Simulation summary

Compound & Symmetry & System & Functional & Volume [Å^3/atom] & observed \\
\hline
Mg$_3$BN$_3$ & P4/mmm, #123 & uniaxial [001] strain of +1% & PET-OMat-S (machine-learned potential) & 11.0 & unstrained Mg3BN3 (P63/mmc): volume = 12.46 Å³/atom (diffraction) \\